Formula	Space group	System	Functional	Result	experiment
Be₂NbN₃	Cc	-	r2SCAN, harmonic	lowest zone-center optical phonon frequency from r2SCAN (imaginary modes shown as negative) 115 cm⁻¹; max. phonon frequency at q = 0 (r2SCAN, without NAC) 851 cm⁻¹; softest cell-doubling zone-boundary phonon in r2SCAN (imaginary frequencies given as negative) 103 cm⁻¹; highest phonon frequency calculated with r2SCAN 998 cm⁻¹; mode-averaged phonon frequency ω_avg from the r2SCAN meta-GGA 516 cm⁻¹; ratio of upper to lower edge energy of the lowest-energy phonon gap with the r2SCAN meta-GGA (taken as 1 if gapless) 1	-
ThPd₂Sn	Fm-3m	no spin	r2SCAN meta-GGA	ρ_calc 11.09 g/cc; cohesive energy of the solid 5.14 eV per atom; density of states at the Fermi level 0.43 per eV per atom	-
NiTa2Se5	C2/c	-	r2SCAN+rVV10	ρ_calc 7.64 g/cc; energy above the convex hull of competing phases -27 meV atom⁻¹; cohesive energy of the solid 5.22 eV per atom; density of states at the Fermi level 0.07 per eV per atom	-
K₃FeTe₂O₉	P6₃/mmc	-	r2SCAN meta-GGA	maximum local magnetic moment 3.94 μB; μ_0M_s 0.00 T; min(E_non-FM) − E_FM -35 meV per magnetic atom	-
AcTaO4	C2/c	-	r2SCAN meta-GGA	ρ_calc 8.80 g/cc; energy above the convex hull of competing phases 25 meV atom⁻¹; cohesive energy of the solid 7.31 eV per atom	-
Lu₄B₂O₉	P2₁/c	-	PBE0	E_f -3.35 eV per atom	-
eta-AuSn₄	Ccce	-	r2SCAN meta-GGA	E_f 0.03 eV per atom	AuSn4 (η, Aea2): formation enthalpy = -38.7 kJ/mol (273 K)
U₂TaC₃	R-3m	-	BEEF-vdW	E_f -0.41 eV per atom	-
NiAs-type manganese selenide	-	-	r2SCAN+rVV10	calculated lowest direct bandgap 1.59 eV	MnSe (F-43m): band gap = 3.4 eV (film)
Eu3Cu2P2N	I4/mmm	-	r2SCAN+U, with Eu²⁺ and U = 5 eV	position of the lowest unoccupied 4f level (r2SCAN+U) 9.3 eV; position of the highest occupied 4f level (r2SCAN+U) -0.5 eV	-
CuMoF₈	I-4m2	-	r2SCAN+U	ρ_calc 4.24 g/cc	-
SrI₂ (strontium iodide)	C2/m	-	r2SCAN+rVV10	V/N 52.1 Å^3/atom	SrI2 (Pbca): volume = 41.45 Å³/atom (diffraction)
VCrBC	Cmcm	-	r2SCAN meta-GGA	B_0 307 GPa	-
Si₃PH₆	I2₁3	-	r2SCAN meta-GGA	magnetic moment 0.00 Bohr magnetons per atom	-
K₂Hg₃O₄	C2/m	-	r2SCAN meta-GGA	ρ_calc 6.42 g/cc; energy above the convex hull of competing phases 58 meV atom⁻¹; cohesive energy of the solid 2.39 eV per atom	-
FeNbS₃	P2₁/m	-	r2SCAN+rVV10	V/N 19.4 Å^3/atom	-
Bi₂OS₂	P4/nmm	-	optB86b-vdW	magnetic moment 0.00 Bohr magnetons per atom	-
LaN (lanthanum nitride)	P6₃/mmc	-	DFT (PBE)	E_f -1.25 eV per atom	LaN (Fm-3m): formation enthalpy = -303 kJ/mol, or -1.57 eV/atom (298 K)
HfZr₃C₃N	R3m	-	r2SCAN meta-GGA	magnetic moment 0.00 Bohr magnetons per atom	-
KAu₂As	R-3m	-	HSEsol	calculated bandgap energy 1.38 eV	-
Ti₅Se₃S₃Cl₈	P3	-	r2SCAN+rVV10	V/N 25.8 Å^3/atom	-
Ba₂Ni₃	P-3m1	-	r2SCAN meta-GGA	ρ_calc 5.38 g/cc; energy above the convex hull of competing phases -10 meV atom⁻¹; cohesive energy of the solid 3.62 eV per atom; density of states at the Fermi level 0.74 per eV per atom	-
RhBO₃	R-3c	-	r2SCAN meta-GGA	V/N 9.0 Å^3/atom	-
Eu(OH)₂I	P2₁/m	-	r2SCAN meta-GGA	E_f -1.79 eV per atom	-
ScHfIr₈	Amm2	no spin	r2SCAN meta-GGA	ρ_calc 19.47 g/cc; cohesive energy of the solid 7.33 eV per atom; density of states at the Fermi level 0.744 per eV per atom	-
rock-salt AgF	Fm-3m	-	PBE0	calculated lowest direct bandgap 3.81 eV	smallest direct gap = 4.63 eV (single crystal, direct transition at zone centre)
U₂ZrB₂N₃	Cmmm	-	r2SCAN meta-GGA	ρ_calc 11.10 g/cc; energy above the convex hull of competing phases 85 meV atom⁻¹; cohesive energy of the solid 6.78 eV per atom; density of states at the Fermi level 0.59 per eV per atom	-
Cs3Y7Se12	Pnnm	-	r2SCAN+rVV10	V/N 31.4 Å^3/atom	-
Pb₂O₃ (lead sesquioxide)	R3c	-	HSE06 hybrid DFT	calculated bandgap energy 1.22 eV	-
WMn₂B₂	Amm2	-	r2SCAN meta-GGA	V/N 10.2 Å^3/atom	-
CaCN₂ (calcium cyanamide)	Pnnm	-	r2SCAN meta-GGA	E_f -1.00 eV per atom	CaCN2 (R-3m): formation enthalpy = -85 kcal/mol (298 K)
Fr₂InBr₅	P4/mmm	-	r2SCAN meta-GGA	E_f -1.55 eV per atom	-